Computed values

monoclinic silver carbonate, +1% uniaxial strain along [001]
functional: HSE06
mean atomic volume: 14 Å³/atom
expt.: unstrained Ag2CO3 (P21/m): volume = 12.57 Å³/atom (diffraction)

Be2Cd3SSe4 (I-4m2)
functional: HSE06
mean atomic volume: 23 Å³/atom

Pb2WTiO6 (C2/m)
functional: r2SCAN+rVV10
mean atomic volume: 12 Å³/atom

Na2SnMoN4 (I-4)
functional: PET-OMat-S (machine-learned potential)
mean atomic volume: 16 Å³/atom